Calculated properties

Q: What does optB86b-vdW give for Zn2Cd2SeTe3 (C2) (remark: doubtful: it includes the strain energy of another functional's geometry)?
A: The formation energy per atom is -0.43 eV/atom.

Task: estimate the PBE result for Cu2TiPd (P4/mmm) (remark: doubtful: it includes the strain energy of another functional's geometry).
Answer: formation energy per atom -0.10 eV/atom

Q: What does r2SCAN+rVV10 give for WSeTe (Pm) (remark: doubtful: it includes the strain energy of another functional's geometry)?
A: The formation energy per atom is -0.29 eV/atom.

Task: estimate the AM05 result for PdPtGe2 (P4mm) (initialized in the P4mm phase) (remark: doubtful: it includes the strain energy of another functional's geometry).
Answer: formation energy per atom -0.44 eV/atom

Task: estimate the rev-vdW-DF2 result for Pb2SSe (P4mm).
Answer: formation energy per atom -0.60 eV/atom

Q: What does LAK give for YAlO3 (R-3c) (remark: doubtful: it includes the strain energy of another functional's geometry)?
A: The formation energy per atom is -3.64 eV/atom.
Measurements on YAlO3 (perovskite, Pnma) find a formation enthalpy of -1813.4 kJ/mol (298 K).

Q: What does PBEsol give for PbSiP2 (P3m1)?
A: The formation energy per atom is 0.05 eV/atom.

Q: What does SevenNet-l3i5 (machine-learned potential) give for LiSr3SbO6 (R-3c)?
A: The formation energy per atom is -2.40 eV/atom.

Q: What does LAK give for Zn2HfSiO6 (P21/c) (remark: doubtful: it includes the strain energy of another functional's geometry)?
A: The formation energy per atom is -2.63 eV/atom.

Q: What does PBEsol give for In3Al2Sb5 (Imm2)?
A: The formation energy per atom is -0.09 eV/atom.

Q: What does WC give for wurtzite GaN?
A: The formation energy per atom is -0.51 eV/atom.
Experiment gives GaN (P63mc) a formation enthalpy of -160 kJ/mol (298 K, thermochemical tables).

Task: estimate the rVV10 result for MoZr2Se6 (C2/m) (remark: not the ground state).
Answer: formation energy per atom -0.95 eV/atom

Task: estimate the PBEsol result for HfTi2VSi8 (Pm).
Answer: formation energy per atom -0.57 eV/atom

Task: estimate the PBE result for Na2BiPO6 (R-3).
Answer: formation energy per atom -1.39 eV/atom

Q: What does vdW-DF-C09 give for Ir2PtCoSi4 (Pm)?
A: The formation energy per atom is -0.64 eV/atom.

Q: What does PET-MAD-S 1.6 (machine-learned potential) give for a nanosheet of AsTeCl?
A: The formation energy per atom is -0.31 eV/atom.

Task: estimate the MACE-MPA-0 (machine-learned potential) result for Hf4CoCu (C2/m).
Answer: formation energy per atom -0.19 eV/atom

Q: What does PBE give for ScInO3 (Pm-3m)?
A: The formation energy per atom is -1.78 eV/atom.

Task: estimate the PET-MAD-S 1.6 (machine-learned potential) result for MoTiS4 (P-3m1) (remark: doubtful: it includes the strain energy of another functional's geometry).
Answer: formation energy per atom -1.15 eV/atom

Task: estimate the PBE result for ThCr2Si2-type LaCo2P2 (I4/mmm) (remark: doubtful: it includes the strain energy of another functional's geometry).
Answer: formation energy per atom -1.01 eV/atom

Q: What does PBEsol give for Li2GeWSe6 (R3)?
A: The formation energy per atom is -0.45 eV/atom.

Task: estimate the MACE-MPA-0 (machine-learned potential) result for KRbCu2O3 (R-3m).
Answer: formation energy per atom -0.90 eV/atom

Task: estimate the PBE result for Na2Si2O5 (Ccc2).
Answer: formation energy per atom -2.52 eV/atom
In the lab, Na2Si2O5 (phase not stated) shows a formation enthalpy of -2470.1 kJ/mol (298.15 K, solution calorimetry).

Q: What does PBEsol give for TiCr3O6 (R3)?
A: The formation energy per atom is -2.24 eV/atom.

Q: What does PET-OMat-S (machine-learned potential) give for TaVMo2P4 (Pmm2)?
A: The formation energy per atom is -0.76 eV/atom.

Q: What does r2SCAN give for Mg3SSeTe (P3m1)?
A: The formation energy per atom is -1.36 eV/atom.

Task: estimate the r2SCAN result for GaSbTe3 (Immm) (remark: doubtful: it includes the strain energy of another functional's geometry).
Answer: formation energy per atom -0.08 eV/atom

Task: estimate the rev-vdW-DF2 result for AuGaH4 (Cmmm).
Answer: formation energy per atom 0.29 eV/atom

Q: What does rev-vdW-DF2 give for Sn2CuO3 (P4/nmm)?
A: The formation energy per atom is -1.15 eV/atom.

Q: What does PET-OMat-S (machine-learned potential) give for CuAlAsCl (R3m)?
A: The formation energy per atom is -0.49 eV/atom.

Task: estimate the PET-MAD-S 1.6 (machine-learned potential) result for Cd2SSe (Cm).
Answer: formation energy per atom -0.80 eV/atom

Q: What does PBE give for Al3As2Sb (Imm2) (remark: doubtful: it includes the strain energy of another functional's geometry)?
A: The formation energy per atom is -0.36 eV/atom.